First-principles data

According to HSE06, AlCsC2S3O3 [P1, #1] has a density of 2.896 g/cm^3, a nearest-neighbor distance averaged over all atoms of 1.687 Å, a lattice parameter a of 4.880 Å, a lattice parameter b of 5.257 Å, a lattice parameter c of 8.130 Å and a mean O NN distance of 1.262 Å.
At the PET-OMAD-S (machine-learned potential) level, Cu5ZnPt2 [I4/mmm, #139] shows a ΔHf of -0.22 eV per atom.
At the LDA level, Ge2SSe3 [C2, #5] shows a ΔHf of -0.26 eV per atom.
At the r2SCAN level, Cu2HgPbS4 [I-42m] (-1% biaxial strain in the (001) plane) shows a lowest ω_opt(Γ) (< 0 if imaginary) of 44.92 cm-1.
According to r2SCAN, CoSnSi [P21/m] has a density of states within about 0.2 eV of the Fermi energy of 0.330 states/eV per atom, a shear modulus (VRH average) of 42.46 GPa, an E_Hill of 113.6 GPa, a Hill-averaged Poisson ratio of 0.338, an aggregate compressional wave velocity VP of 4.871 km s⁻¹ and a transverse wave speed cT in a polycrystalline solid of 2.412 km s⁻¹.
At the r2SCAN level, YSi2 [P6/mmm, #191] (uniaxial [1-100] strain of +2.4%) shows a density of states within about 0.2 eV of the Fermi energy of 0.506 states/eV per atom, a ⟨vF⟩ of 7.360 10⁵ m/s and an axial stress under uniaxial loading (tensile positive) of -1.887 GPa.
At the PBEsol level, B5PAsSb3 [R3m] (-1.5% biaxial strain in the (10-10) plane) shows a mean atomic volume of 15.3 Å³/atom.
According to PBEsol, Ni3Ca2As [R-3m, #166] has a ΔHf of -0.41 eV per atom.
According to PBEsol, PdV5 [Cmmm, #65] has a density of states within about 0.2 eV of the Fermi energy of 0.899 states/eV per atom, a shear modulus (VRH average) of 79.84 GPa, an E_Hill of 212.2 GPa, a Hill-averaged Poisson ratio of 0.329, an aggregate compressional wave velocity VP of 6.419 km s⁻¹ and a transverse wave speed cT in a polycrystalline solid of 3.241 km s⁻¹.
According to r2SCAN, MoSi [P4/nmm, #129] (remark: without LO-TO splitting) has a highest phonon wavenumber at q = 0 (without LO–TO splitting) of 385 cm-1.
At the r2SCAN level, MgBa2F6 [I4/mmm, #139] (+0.75% biaxial strain parallel to (001)) shows a mean atomic volume of 14.9 Å³/atom.
According to LDA, Re4S5Se3 [Cm, #8] (remark: doubtful: it includes the strain energy of another functional's geometry) has a ΔHf of -0.52 eV per atom.
According to PBEsol, AlLaCN2O2 [P3m1, #156] has a CBM effective mass of 1.19 m_0.
According to RPA@r2SCAN, Nb3VW2 [P3m1] has an energy relative to the composition-weighted average of V2W and Nb2W in their P-3m1 forms of 28.35 meV/atom.
According to HSE06, MoRbF6 [R-3, #148] has a calculated band gap of 2.19 eV.
At the r2SCAN level, Sc6O [P-31m, #162] shows a ΔHf of -0.91 eV per atom.
At the HSE06 level, Pt2CdGa [P4/mmm] shows a K0 of 166 GPa.
According to PBEsol, B4P3Sb [Amm2] (-0.75% uniaxial strain along [100]) has a mean atomic volume of 13.0 Å³/atom.
At the LDA+SOC level, V3HfB8 [P6/mmm, #191] shows a density of states within about 0.4 eV of the Fermi energy of 0.356 states/eV per atom.
At the DD-RSH-CAM level, BaLaNO [R3m] shows a calculated band gap of 2.44 eV.
At the r2SCAN level, CuPtBa [P-6m2, #187] shows a bulk resistivity at room temperature of 12.1 μΩ-cm.
According to r2SCAN+D3(BJ), wurtzite ZnSe [P6_3mc, #186] has a mean atomic volume of 22.4 Å³/atom. In the lab, it shows a volume of 22.39 Å³/atom (diffraction).
According to r2SCAN, MgZnTe2 [P-4m2] (-2.25% biaxial strain in the (001) plane, other dimensions held) has a nearest-neighbor distance averaged over all atoms of 2.670 Å, a minimum first-shell distance around Te of 2.627 Å and a distance from Te to its farthest first-shell neighbor of 2.741 Å.
At the rigid-ion Morse (force field) level, SnGeO4 [I-4m2, #119] (-1% biaxial strain parallel to (001)) shows a strain energy per atom of 2.620 meV/atom and a direction-averaged in-plane stress σip (positive for tension) of -3.613 GPa.